Computed values

With r2SCAN, we obtain for Sr2NH2(NH2) (space group Imm2) a cell volume per atom of 15 Å³ per atom.
With r2SCAN+rVV10, we obtain for EuPO3F (space group P21/m) a formation energy from the elements of -3.1 eV/atom.
Calculations on chalcopyrite AgGaTe2 with PBE yield a magnetic moment of 0.0 μB/atom.
Calculations on NaMn2AsS (space group Amm2) with r2SCAN yield a mass density of 3.73 g/cm³, a formation energy with respect to competing phases of 3 meV atom⁻¹ and an atomisation energy per atom of 3.53 eV/atom.
With r2SCAN+D4, we obtain for Hg5O4Cl2 (space group C2/m, no. 12) a mass density of 8.54 g/cm³. Experiment gives Hg5O4Cl2 (pinchite, Ibam) a density of 9.26 g/cm³ (X-ray density).
With HSEsol, we obtain for Rb2AgI3 (space group Pnma) a cell volume per atom of 41 Å³ per atom. Experiment gives Rb2AgI3 (Pnma) a volume of 41.90 Å³/atom (diffraction).
Calculations on CsBrO4 (space group I4_1/amd, no. 141) with r2SCAN yield an ε_elec from r2SCAN of 2.40.
With r2SCAN+rVV10, we obtain for AcBN2 (space group R-3c, no. 167) a magnetic moment of 0.0 μB/atom.
With HSE06, we obtain for CsAg2I3 (space group Cmcm) a computed Eg (direct) of 3.31 eV.
With r2SCAN, we obtain for Sr2LuTaO6 (space group R-3, no. 148) a mass density of 7.54 g/cm³, a formation energy with respect to competing phases of 7 meV atom⁻¹ and an atomisation energy per atom of 6.77 eV/atom.
With r2SCAN+rVV10, we obtain for CdSi5P5Cl2 (space group P3m1) a computed Eg (direct) of 1.55 eV.
Calculations on Li2VCl4 (space group Cmmm) with PBE yield a mass density of 2.49 g/cm³, a formation energy with respect to competing phases of 18 meV atom⁻¹ and an atomisation energy per atom of 3.62 eV/atom.